DFT results

## IrNi3Ge2Si2 [Pm], (001) in-plane biaxial strain of +2%
MACE-MPA-0 (machine-learned potential) results
average volume per atom: 13.8 Å³ per atom

## RuNbO4 [Cmmm], shear strain of +6.75% between the [100] and [001] directions
GGA-PBE results
DOS near E_F (about ±0.2 eV): 0.576 states/eV per atom
spin polarization near the Fermi level: -43.64 %
largest on-site spin moment: 0.795 μB
ΔE vs. the undeformed cell: 17.62 meV per atom
shear stress: 7.273 GPa

## NaSn2As2 [R-3m], uniaxial strain ε = +2.4% along [1-100]
PW91 results
calculated energy gap: 0.00 eV
lab value: unstrained NaSn2As2 (R-3m): band gap 0 eV (a metal, no gap)

## 8H-ZnS [P63mc], -2% biaxial strain in the (0001) plane
GGA-PBE results
average volume per atom: 19.6 Å³ per atom
lab value: unstrained ZnS (8-layer polytype, P63mc): volume 19.71 Å³/atom (diffraction)

## SnO, nanosheet
DFT-LDA results
remark: doubtful: the cell may not be fully relaxed
nearest-neighbor distance averaged over all atoms: 2.118 Å
minimum first-shell distance around O: 2.118 Å

## AgLiO [P4/mmm], at 2.5 GPa
r2SCAN meta-GGA results
remark: doubtful
DOS near E_F (about ±0.2 eV): 0.071 states/eV per atom

## Hf2ZrTiO8 [Cm], -3% biaxial strain in the (010) plane
GGA-PBEsol results
calculated energy gap: 2.99 eV

## chalcopyrite AgAlSe2, (100) in-plane biaxial strain of -4.5%
GGA-PBE results
ΔE vs. the undeformed cell: 18.54 meV per atom
direction-averaged in-plane stress σ_ip (positive for tension): -2.622 GPa

## LuYFe4 [F-43m]
PET-OMat-S (machine-learned potential) results
longitudinal sound speed in the polycrystalline material: 3.824 km s⁻¹
polycrystalline shear wave velocity: 2.245 km s⁻¹
Debye temperature from elastic wave velocities: 297.9 K

## PtNi7Si8 [Cm], uniaxial strain ε = -1.5% along [010]
GGA-PBE results
average volume per atom: 12.6 Å³ per atom

## HfZrMo2O8 [P2/m]
r2SCAN meta-GGA results
net magnetization: 0.33 μB per atom

## IrSbTe [Pca21]
PET-OMat-S+D3(BJ) (machine-learned potential) results
minimum optical phonon frequency ω_min at the Γ point (imaginary modes negative): 91.20 cm^-1

## HfWO4 [Pc], +4.5% shear strain between [001] and [010]
r2SCAN meta-GGA results
ΔE vs. the undeformed cell: 8.401 meV per atom
shear stress: 5.477 GPa

## SnSi2CGe2 [P3m1], +2% biaxial strain parallel to (0001), zero out-of-plane strain
PET-MAD-S 1.6+D3(BJ) (machine-learned potential) results
ΔE vs. the undeformed cell: 10.18 meV per atom
direction-averaged in-plane stress σ_ip (positive for tension): 4.061 GPa

## SnGeO4 [Cmmm], -3% biaxial strain in the (010) plane
GGA-PBE results
minimum optical phonon frequency ω_min at the Γ point (imaginary modes negative): 45.09 cm^-1

## MgAl3 [Cmmm], +3% biaxial strain parallel to (001), zero out-of-plane strain
PBE+D4 results
remark: doubtful
ΔE vs. the undeformed cell: 14.75 meV per atom

## Li3Ag [Fm-3m]
PET-OMat-S (machine-learned potential) results
minimum optical phonon frequency ω_min at the Γ point (imaginary modes negative): 162.4 cm^-1

## CoPtNi2Si4 [Pm], (001) in-plane biaxial strain of +1.2%
GGA-PBEsol results
DOS near E_F (about ±0.2 eV): 0.283 states/eV per atom
ΔE vs. the undeformed cell: 3.662 meV per atom
direction-averaged in-plane stress σ_ip (positive for tension): 3.760 GPa

## MgCd2ZnS4 [P3m1], +0.8% uniaxial strain along [11-20]
DFT-LDA results
calculated energy gap: 1.16 eV

## TiC [P63mc]
GGA-PBE results
density of states at the Fermi level: 0.135 states/eV per atom

## cubic perovskite LaAlO3, uniaxial strain ε = +1.5% along [110]
GW (G0W0@PBE) results
calculated energy gap: 4.51 eV
lab value: unstrained LaAlO3 (R-3c): band gap 5.6 eV (single crystal, optical measurement)

## RuPtCu2Al8 [C222]
r2SCAN meta-GGA results
DOS near E_F (about ±0.4 eV): 0.397 states/eV per atom

## HfZrO4 [Pmmn], +0.8% biaxial strain in the (001) plane
GGA-PBE results
calculated energy gap: 4.15 eV

## AlPS4, nanosheet
HSE06 hybrid DFT results
ionization potential (IP): 6.90 eV

## La3ScO6 [R-3]
HSE06 hybrid DFT results
calculated energy gap: 5.62 eV

## In2AlAs3 [I-4m2]
r2SCAN meta-GGA results
average volume per atom: 26.4 Å³ per atom

## FeCoB2 [I-4m2]
GGA-PBE results
lattice parameter along the a axis: 2.940 Å
c lattice constant: 14.71 Å
volumetric mass density: 7.127 g/cm3
nearest-neighbor distance averaged over all atoms: 1.956 Å

## BiSbS3 [C2]
WC results
effective mass of electrons: 0.24 mₑ

## ordered PbS0.2Se0.8 [Immm], uniaxial strain ε = +1.2% along [001]
r2SCAN meta-GGA results
hole conductivity effective mass (directional harmonic mean): 0.142 mₑ
ΔE vs. the undeformed cell: 0.748 meV per atom
uniaxial stress (tension positive): 0.707 GPa

## ordered Si0.5Sn0.5 [Pm-3m], under 2 GPa pressure
DFT-LDA results
calculated energy gap: 0.00 eV

## CoNiCu [P3m1], -0.8% uniaxial strain along [11-20]
MACE-MPA-0 (machine-learned potential) results
ΔE vs. the undeformed cell: 0.502 meV per atom
uniaxial stress (tension positive): -1.820 GPa

## GaAlBi2 [Cm]
GGA-PBE results
average distance from the Bi site to its 4 nearest neighbors: 2.790 Å